DFT results

When a sheet of TaWReS6 in Cm (1 layer) is calculated with rVV10, the cleavage energy is 0.5 J/m2. We ran DFT (PBEsol) on a neutral C vacancy (site 1 of 3) in ZrTi3C3N in R3m (32-atom cell) and found that its density of states within about 0.4 eV of the Fermi level is 0.259 states/eV per atom. When P substituting for O in spinel GeCu2O4 in I41/amd (1 in 16) is calculated with SevenNet-0 (machine-learned potential), the substitution energy is 2.6 eV. We ran DFT (PBEsol) on Ag2Cu2TeO6 in C2/m (remark: not the ground state) and found that its density of states within about 0.4 eV of the Fermi level is 0.248 states/eV per atom, its spin polarisation near the Fermi level is -20.78 %, its shear modulus (Hill average) is 22.95 GPa, its Young's modulus (Hill average) is 60.25 GPa, its largest spin moment on one atom is 0.570 μB and its Poisson's ratio (Hill average) is 0.312. When anticotunnite dimagnesium silicide is calculated with r2SCAN meta-GGA, the density of states within about 0.4 eV of the Fermi level is 0.169 states/eV per atom. When the (11-20) surface plane of I2RbTl in R3m (9.8 Å thick) is calculated with r2SCAN meta-GGA, the calculated band gap is 3.5 eV. In the lab, CdSe4Zn3 (alloy, F-43m) shows a band gap of 2.46 eV (film, 15 K, photoluminescence). We ran DFT (PBEsol) on a substitutional Sb impurity at the Zn site (site 1 of 2) in CdSe4Zn3 in P-4m2 (with 4.17% antimony) (remark: doubtful) and found that its calculated widest gap near the Fermi level is 0.612 eV. We ran PBEsol+DMFT on a substitutional Cu impurity at the W site in tungstia in Pm-3m (with 12.5% copper) (remark: doubtful: the result may have an error that comes from the set-up or the analysis) and found that its largest lasting moment of a d shell in the paramagnet is 0.022 μB and its largest instantaneous moment of a d shell is 0.719 μB. When a neutral Ta self-interstitial in N2NaTa in I-42d (32-atom supercell, elemental reference states) is calculated with optB86b-vdW (remark: doubtful: it includes the strain energy of another functional's geometry), the defect formation energy is 3.7 eV. When Co2LaY in Amm2 is calculated with DFT (PBEsol), the volume is 20 Å³/atom. We ran r2SCAN+D3(BJ) on an ultrathin sheet of stibnite diantimony trisulfide (2 ML) and found that its mean distance to the nearest neighbour is 2.498 Å, its height between the outermost atoms is 10.47 Å and its mean spacing of the layers is 5.756 Å. We ran BLYP on Cs2F6IrK in Fm-3m and found that its volume is 20 Å³/atom.